DFT results

compound & symmetry & case & method & atomic volume [A^3/atom] & experimental value \\
\hline
MgAl2As2 & R-3m & - & PBEsol+D3(BJ) & 20.6 & - \\
K2MnAlF7 & Imma & - & PBE+U & 14.9 & - \\
GaAlN2 & R3m & - & PET-MAD-S 1.6 (machine-learned potential) & 10.9 & - \\
tetragonal PdPb$_{2}$ & I4/mcm, No. 140 & +1.5% uniaxial strain along [001] & GGA-PBE & 24.4 & unstrained PdPb2 (I4/mcm): volume 22.95 Å³/atom (diffraction) \\
triclinic ordered Ge$_{0.5}$Sn$_{0.5}$Si$_{2}$N$_{4}$ & P1, No. 1 & +2.4% uniaxial strain along [100] & SevenNet-l3i5 (machine-learned potential) & 11.2 & - \\
orthorhombic Fe$_{2}$PtPdNi$_{4}$ & Pmmm, No. 47 & -1% biaxial strain in the (001) plane & GGA-PBEsol & 11.8 & - \\
monoclinic HfSnSe$_{4}$ & C2/m, No. 12 & +2.4% biaxial strain in the (100) plane & PET-OMat-S+D3(BJ) (machine-learned potential) & 25.7 & - \\
brunogeierite (GeFe$_{2}$O$_{4}$) & - & spins alternating (001) planes & GGA-PBEsol & 10.4 & GeFe2O4 (Fd-3m): volume 10.63 Å³/atom (diffraction) \\
tetragonal ordered Cd$_{0.8}$Mg$_{0.2}$Se & I$\bar{4}$m2, No. 119 & - & GGA-PBEsol & 27.8 & - \\
MnFeGe4 & I422 & -1% biaxial strain in the (100) plane & GGA-PBEsol & 13.7 & - \\
hexagonal HgF & P6$_{3}$mc, No. 186 & - & rev-vdW-DF2 & 17.7 & HgF (I4/mmm): volume 18.25 Å³/atom (diffraction) \\
orthorhombic Ag$_{7}$Cu$_{5}$Sn$_{3}$Sb & Pmm2, No. 25 & - & SevenNet-l3i5 (machine-learned potential) & 17.6 & - \\
hexagonal Eu$_{4}$Al$_{2}$Si$_{3}$ & P6$_{3}$/mmc, No. 194 & - & PBE+U & 25.6 & - \\
tetragonal Nb$_{2}$MoO$_{6}$ & P4$_{2}$/mnm, No. 136 & -1.5% uniaxial strain along [001] & r2SCAN meta-GGA & 11.5 & - \\
rhombohedral Al4C3 & R-3m & -2% uniaxial strain along [0001] & GGA-PBE & 11.5 & unstrained Al4C3 (R-3m): volume 11.42 Å³/atom (diffraction) \\
orthorhombic HfCrTiN$_{3}$ & Imm2, No. 44 & - & SevenNet-0 (machine-learned potential) & 10.2 & - \\